PBEsol predicts that GaB3N3As in R3m has an average volume per atom of 9 Å^3/atom.

r2SCAN predicts that Ga3BNP3 in #8 has an E_f of -0.3 eV per atom.

r2SCAN gives ZrP (zirconium monophosphide) in #160 an average volume per atom of 19 Å^3/atom. In experiments on ZrP (Fm-3m), the volume is 18.30 Å³/atom (diffraction).

BLYP predicts that rhombohedral aluminum carbide has an average volume per atom of 12 Å^3/atom. Experimentally, it has a volume of 11.42 Å³/atom (diffraction).

PBEsol gives CaSeO4 in I-4 (remark: without LO-TO splitting) a highest Γ-point phonon frequency of 875 cm-1.

PBEsol gives Tl3BiSe3 in #160 a lowest zone-centre optic mode frequency (negative when imaginary) of 29.68 cm-1.

GFN1-xTB (tight binding) gives Pb4Se2STe in #8 (+2% uniaxial strain parallel to [001]) an average volume per atom of 26 Å^3/atom.

r2SCAN gives NaMoIn2F6 in Fm-3m a net magnetic moment μ of 0.3 μB/atom.